PET-OMAD-S (machine-learned potential) predicts that intermetallic PdBe (space group Pm-3m) (at the lattice parameters of PdCu) has a Hill-averaged shear modulus G_H of 31.86 GPa, an E_VRH of 84.74 GPa, a C11 of 106.8 GPa, a C12 of 71.17 GPa, a C44 of 46.99 GPa and a VRH Poisson's ratio of 0.330.

PET-MAD-S 1.6 (machine-learned potential) predicts that diamond cubic Sn has an energy relative to the β-Sn phase of -132.8 meV/atom.

SevenNet-l3i5 (machine-learned potential) gives ordered Mg0.5Zn0.5Se (space group R-3m) a wavenumber of the lowest-lying optical phonon at the Brillouin zone centre (negative if imaginary) of 41.78 1/cm.

PBEsol predicts that TiNbRu2 (space group P4/mmm) has a V/N of 15 Å³ per atom.

PBEsol gives AlB2-type TiB2 (space group P6/mmm) (biaxial ε_∥ = -4.5%, (0001) plane) (remark: doubtful) an electrical resistivity at 300 K of 4 uOhm cm. In the lab, unstrained TiB2 (P6/mmm) shows a resistivity of 6.7 μΩ cm (single crystal, 298 K, 16.5 and 90 deg from growth axis).

PBEsol predicts that marcasite FeS2 (pressure: 10 GPa) has an a-axis lattice constant of 4.289 Å, a unit-cell parameter b of 5.255 Å, a c of 3.291 Å, a crystal density of 5.371 g/cm^3, a mean nearest-neighbour distance of 2.158 Å and a minimum distance from Fe to its nearest neighbors of 2.158 Å. In experiments on FeS2 (marcasite, Pnnm), a = 4.447, b = 5.429, c = 3.385 Å (single crystal, 160 K, Pnnm setting, single-crystal X-ray diffraction, on the paper's own axes). In experiments on FeS2 (marcasite, Pnnm) at ambient pressure, the density is 4.89 g/cm³ (from specific gravity).

r2SCAN predicts that rocksalt ZrN has a DOS within ~0.2 eV of E_F of 0.324 states/eV per atom, an average Fermi velocity of 10.46 10⁵ m/s, a Drude ħω_p (rms average over x, y and z) of 8.925 eV and a direction-averaged ρλ of 6.648 10⁻¹⁶ Ω m². As measured, ZrN (Fm-3m) has a plasma energy of 7.66 eV (film, 295 K, Drude-Lorentz fit to published optical spectra).

WC gives L12 MgAg3 a DOS within ~0.2 eV of E_F of 0.272 states/eV per atom and an average Fermi velocity of 13.13 10⁵ m/s.